Calculated properties

| Formula | Symmetry | Case | experiment | Method | Result |
|---|---|---|---|---|---|
| As2Se3 (arsenic triselenide) | R-3m | (0001) biaxial strain, ε = +1.2% | unstrained As2Se3 (P21/c): volume 25.62 Å³/atom (diffraction) | r²SCAN+D3(BJ) | volume 23.2 Å³ per atom |
| Li2MgBr3Cl | Amm2 | - | - | BLYP | mean electron mass 0.36 electron masses |
| NiSnO3 (nickel stannate) | R-3 | -1.5% [11-20] uniaxial strain | - | PET-OMat-S (machine-learned potential) | lowest optical phonon at the zone centre (negative if imaginary) 137.9 cm⁻¹ |
| Cr2MoFe | R-3m | - | - | PBEsol+SOC | net moment 0.00 μB per atom |
| HgGe2ZnTe4 | C2/m | - | - | r²SCAN | lowest optical phonon at the zone centre (negative if imaginary) 37.67 cm⁻¹ |
| ScHfZnGa | P4mm | - | - | HSE | calculated band gap 0.00 eV |
| GaB2As2Sb | P3m1 | - | - | HSE | bulk modulus 99 GPa |
| Hf2ZrTiO8 | Cmm2 | - | - | r²SCAN+D3(BJ)-ATM | lowest optical phonon at the zone centre (negative if imaginary) 79.63 cm⁻¹; mean electronic relative permittivity 5.024; long-wavelength refractive index (mean over directions) 2.241 |